Calculated properties

Calculations on Mg2ZrTiO6 [P4/mmm] with GGA-PBEsol yield a volume of 12 Å³/atom.

Calculations on Cd4SSe3 [Pm] with GGA-PBEsol yield a mean distance from the Cd site to its 4 nearest neighbours of 2.610 Å.

With PBE+D3(BJ), we obtain for γ-indium(II) selenide (-3% uniaxial deformation along [0001]) a mean transverse strain of 0.587 %.

With GGA-PBEsol, we obtain for HgMnS2 [Cm] (with the lattice vectors of CdMnS2) a mean distance to the nearest neighbour of 2.381 Å and a mean distance from the Hg site to its 4 nearest neighbours of 2.523 Å.

Calculations on SrSnZr2O6 [Pmm2] with PW91 yield a mean electron effective mass of 0.78 m_e.

In experiments on MoO2 (monoclinic, P21/c), the density is 6.44 g/cm³. With r2SCAN+D3(BJ), we obtain for molybdenum(IV) oxide [I41/amd] a density of 5.500 g/cm³, a mean distance to the nearest neighbour of 2.006 Å, a lattice constant a of 3.902 Å, a lattice constant c of 10.15 Å and a shortest distance from Mo to another atom of 2.006 Å.

Calculations on WMoN [R3m] (at 3 GPa) with r²SCAN yield a density of states within about 0.2 eV of the Fermi level of 0.521 states/eV per atom and a mean Fermi velocity of 4.031 10⁵ m/s.

With GGA-PBEsol, we obtain for AlInAsSb [Pmm2] (remark: without LO-TO splitting) a highest zone-center phonon frequency of 323 cm-1.

Calculations on GeSiO4 [Fmmm] (P = 4 GPa) with r²SCAN yield a volume of 19 Å³/atom.

With GFN1-xTB (tight binding), we obtain for MoW3S8 [Imm2] (-1.6% biaxial strain parallel to (001)) a volume of 17 Å³/atom.

Experiment gives unstrained PbTe (rocksalt, Fm-3m) a smallest direct gap of 0.32 eV (300 K, direct). Calculations on rock-salt PbTe [Fm-3m] (-1% biaxial strain in the (110) plane) with GGA-PBE yield a theoretical smallest direct gap of 0.757 eV.

Calculations on CrSn2 [P6422] with HSE (remark: not the ground state) yield a net magnetic moment of 1.2 μB/atom.

Calculations on 2H-barium manganese trioxide [P63/mmc] (-1% biaxial strain parallel to (10-10)) with GGA-PBEsol (remark: not the ground state) yield a net magnetic moment of 0.6 μB/atom.

In the lab, PtFe (P4/mmm) at ambient pressure shows a volume of 13.80 Å³/atom (diffraction). Calculations on fct PtFe (P = 1.5 GPa) with GGA-PBEsol yield a volume of 13 Å³/atom.

Calculations on BaSnZr2O6 [Pmm2] (+0.5% biaxial strain parallel to (001)) with r²SCAN yield a longest distance from O to its first shell of neighbours of 2.380 Å.

With PET-OMat-S (machine-learned potential), we obtain for MgCdSe2 [Pmn21] a volume of 28 Å³/atom.

With rigid-ion Morse (force field), we obtain for Zr2TiSiO8 [Cmmm] (-1% uniaxial deformation along [100]) an energy relative to the unstrained cell of 1.061 meV/atom and a uniaxial stress, positive in tension of -3.113 GPa.

Calculations on sodium monoxide [Pn-3m] with DFT-LDA yield a mean electron effective mass of 0.22 m_e.

With PET-OMat-S (machine-learned potential), we obtain for Y2InGaSe6 [P-6m2] (P = 4 GPa) a volume of 26 Å³/atom.

Calculations on Sn2GeSiO8 [Cmm2] (under biaxial strain of -3.6% in the (010) plane, other dimensions fixed) with GGA-PBE yield a hole mass (harmonic mean over directions) of 1.574 m_e.

Calculations on w-indium mononitride (-0.75% biaxial strain parallel to (10-10)) with GFN1-xTB (tight binding) yield a lowest optical phonon at the zone centre (negative if imaginary) of 67.20 cm⁻¹.

With GGA-PBEsol, we obtain for NiNbO2S2 [Pm] (P = 8 GPa) a lattice constant a of 4.809 Å, a lattice constant b of 3.344 Å, a lattice constant c of 4.794 Å, a density of 5.338 g/cm³, a mean distance to the nearest neighbour of 1.970 Å and a mean distance from the Ni site to its 6 nearest neighbours of 2.110 Å.

With DFT-LDA, we obtain for Sn3Pb3C4Ge2 [P3m1] a theoretical band gap of 0.0 eV.

With GGA-PBEsol, we obtain for a nanosheet of MnBi2Te4 (in-plane strain: -0.8%, biaxial) a net magnetic moment of 0.7 μB/atom.